Within r²SCAN+SOC, ordered TaMoSe0.5Te3.5 (space group #6) is found to have a density of states within about 0.4 eV of the Fermi level of 0.419 states/eV per atom.
Measurements on unstrained Zr0.5Ti0.5O2 (alloy, Pbcn) find a band gap of 3.65 eV (diffuse reflectance at room temperature). ordered Zr0.5Ti0.5O2 (space group #65) (+1.5% uniaxial deformation along [001]) was studied in GW (G₀W₀@PBE), where its theoretical smallest direct gap equals 3.525 eV.
Within MACE-MPA-0+D3(BJ) (machine-learned potential), ordered In0.5Ga0.5P (space group #156) (under biaxial strain of -4.5% in the (0001) plane, other dimensions fixed) is found to have a lowest optical phonon at the zone centre (negative if imaginary) of 34.84 cm⁻¹.
ScSi2TaO8 (space group I-4m2) was studied in PBE, where its theoretical smallest direct gap equals 3.979 eV.
Within PBE, ordered SrZr0.5Ti0.5O3 (space group #87) (+3% equibiaxial strain in (110)) (remark: doubtful: the result may have an error that comes from the set-up or the analysis) is found to have a mean electron mass of 0.84 electron masses.
Within PBEsol, Fe2Pt3Pd3 (space group #99) (+2.4% equibiaxial strain in (001)) is found to have a strain normal to the (001) plane of -3.056 %.
Within GW (G₀W₀@PBE), CaC2-I (space group I4/mmm) is found to have a theoretical smallest direct gap of 4.330 eV.
BeCd4Se2Te3 (space group Cm) (+2% uniaxial strain along [001]) was studied in HSE06@PBE, where its theoretical band gap equals 1.25 eV.
ThCu2H2 (space group P6/mmm) was studied in MS2, where its volume equals 11.9 Å³ per atom.
Within PBEsol, ordered Hf0.5Zr0.5N (space group #123) is found to have an elastic constant C13 of 104.5 GPa, an elastic constant C33 of 628.6 GPa, an elastic constant C44 of 123.7 GPa, a Poisson's ratio (Hill average) of 0.249, a longitudinal speed of sound in a polycrystal of 6.881 km/s and a transverse speed of sound in a polycrystal of 3.975 km/s.
Within PBEsol, HfSnO4 (space group #123) is found to have a theoretical smallest direct gap of 0.891 eV.
LaLuAl2O6 (space group #155) (+1.2% equibiaxial strain in (0001)) was studied in r²SCAN, where its volume equals 10.6 Å³ per atom.
Within GFN1-xTB (tight binding), Co3PtSi4 (space group #146) is found to have a volume of 12.6 Å³ per atom.
Al4Ga4Sb5As3 (space group P3m1) was studied in PET-OMat-S (machine-learned potential) (remark: without LO-TO splitting), where its top optical phonon equals 348 cm⁻¹.
hcp Ti (+4.5% uniaxial deformation along [11-20]) was studied in PET-OMat-S (machine-learned potential), where its energy relative to the unstrained cell equals 13.29 meV/atom and its uniaxial stress, positive in tension equals 3.971 GPa.
When unstrained Fe3Pt (Pm-3m) is measured, the volume is 12.97 Å³/atom (diffraction). Within MEAM (force field), L12 Fe3Pt (-2.4% equibiaxial strain in (001)) is found to have a volume of 12.4 Å³ per atom.